crystal; space group; system; functional; remark; result; observed
tetragonal GaAgI4; I-4, no. 82; -; r2SCAN; -; "a 6.497 Å; c 11.68 Å; D_calc 4.618 g/cc; mean nearest-neighbour (NN) spacing 2.619 Å"; -
GaBP2; P-4m2; -0.5% uniaxial strain along [001]; r2SCAN; -; "a 3.493 Å; c 5.118 Å; D_calc 3.790 g/cc; mean nearest-neighbour (NN) spacing 2.112 Å; shortest Ga–X distance (X in the first shell) 2.289 Å; maximum distance from Ga to its first-shell neighbors 2.289 Å"; -
cubic Si4C3Ge; P-43m, no. 215; at 4 gigapascals; r2SCAN; -; "a 4.624 Å; D_calc 3.712 g/cc; mean nearest-neighbour (NN) spacing 1.979 Å; shortest C–X distance (X in the first shell) 1.950 Å; maximum distance from C to its first-shell neighbors 1.950 Å; ΔV/V0 -2.295 %"; -
CaSnO3; Cmcm; -; r2SCAN; -; "a 3.124 Å; b-axis lattice constant 10.35 Å; c 7.534 Å; D_calc 5.638 g/cc; mean nearest-neighbour (NN) spacing 2.124 Å; shortest Sn–X distance (X in the first shell) 2.050 Å"; CaSnO3 (perovskite type, Pnma): density = 5.572 g/cm³ (X-ray cell volume)
rhombohedral BaHfS3 (barium hafnium sulfide); R-3c, no. 167; -; HSE06; -; "a 7.088 Å; c 16.98 Å; D_calc 5.555 g/cc; mean nearest-neighbour (NN) spacing 2.645 Å"; -
10H-SiC; P3m1; -1% uniaxial strain along [0001]; r2SCAN; -; "a 3.081 Å; c 24.93 Å; D_calc 3.249 g/cc; mean nearest-neighbour (NN) spacing 1.877 Å; shortest Si–X distance (X in the first shell) 1.875 Å; maximum distance from Si to its first-shell neighbors 1.884 Å"; "unstrained SiC (10H, P3m1): a = 3.08, c = 25.18 Å; unstrained SiC (trigonal): density = 3217 kg/m³ (293 K)"
CaZrHf2O7; C2; -; HSE06; -; "a 6.816 Å; b-axis lattice constant 9.269 Å; c 5.463 Å; D_calc 5.859 g/cc; mean nearest-neighbour (NN) spacing 2.000 Å; lattice parameter β (conventional cell) 99.64 °"; -
2H-YCuO2; P63/mmc; -; PBEsol; -; "a 3.512 Å; c 11.29 Å; D_calc 5.082 g/cc; mean nearest-neighbour (NN) spacing 1.921 Å; average distance from Y to its 6 nearest neighbors 2.268 Å"; a = 3.522, c = 11.42 Å (powder)
monoclinic ClF (chlorine monofluoride); P2_1/c, no. 14; -; HSE06+D3; doubtful: two programs disagree under rVV10; "a 6.427 Å; c 6.904 Å"; -
tetragonal AgKC2; P4/mmm, no. 123; -; HSE06; -; "a 4.314 Å; c 5.317 Å; D_calc 2.869 g/cc; mean nearest-neighbour (NN) spacing 1.906 Å; shortest K–X distance (X in the first shell) 3.113 Å; maximum distance from K to its first-shell neighbors 3.113 Å"; -
In3SbTe2; Immm; at 1.5 GPa; r2SCAN; -; "a 4.332 Å; b-axis lattice constant 6.089 Å; c 12.99 Å; D_calc 6.991 g/cc; mean nearest-neighbour (NN) spacing 3.019 Å; shortest In–X distance (X in the first shell) 2.990 Å"; -
tetragonal HfCaN2; I-42d, no. 122; -; r2SCAN; doubtful: two programs disagree under PBEsol; "a 5.428 Å; c 8.912 Å"; -
3R-silver aluminium oxide; -; -; r2SCAN; -; "a 2.879 Å; c 18.38 Å; D_calc 6.298 g/cc; mean nearest-neighbour (NN) spacing 1.965 Å"; a = 2.89, c = 18.27 Å
tetragonal hafnium(IV) oxide; -; +3% uniaxial strain parallel to [001]; HSE06; -; "a 3.547 Å; c 5.306 Å; D_calc 10.47 g/cc; mean nearest-neighbour (NN) spacing 2.040 Å; shortest O–X distance (X in the first shell) 2.040 Å; maximum distance from O to its first-shell neighbors 2.040 Å"; unstrained HfO2 (phase not stated): density = 10 g/cm³
triclinic GaHgBr4; P-1, no. 2; at 6 gigapascals; r2SCAN+D3(BJ); -; "a 6.275 Å; b-axis lattice constant 6.206 Å; c 9.237 Å; D_calc 6.490 g/cc; mean nearest-neighbour (NN) spacing 2.343 Å; shortest Hg–X distance (X in the first shell) 2.534 Å"; -
AlB2-type MgB2; P6/mmm; -; r2SCAN; -; "a 3.066 Å; c 3.519 Å; D_calc 2.662 g/cc; mean nearest-neighbour (NN) spacing 2.012 Å"; a = 3.086, c = 3.521 Å (hexagonal), density = 2.57 g/cm³ (hexagonal, 298 K)